We ran PBEsol on MoAlB MAB phase and found that its cell parameter a is 3.189 Å, its b lattice parameter is 13.98 Å, its c lattice constant is 3.091 Å, its mass per unit volume is 6.447 g cm⁻³, its mean nearest-neighbour distance is 2.149 Å and its minimum atomic pair distance r_min is 1.805 Å. Experiment gives it a = 3.212, b = 13.985, c = 3.102 Å (diffraction, on the paper's own axes) and a density of 6.373 g/cm³.
We ran PET-MAD-S 1.6 (machine-learned potential) on the neutral point defect Ga(i) in GaCCl [P-3m1, trigonal] (24-atom cell, from the pure elements) (remark: doubtful: it includes the strain energy of another functional's geometry) and found that its defect formation enthalpy ΔH_f is 0.37 eV.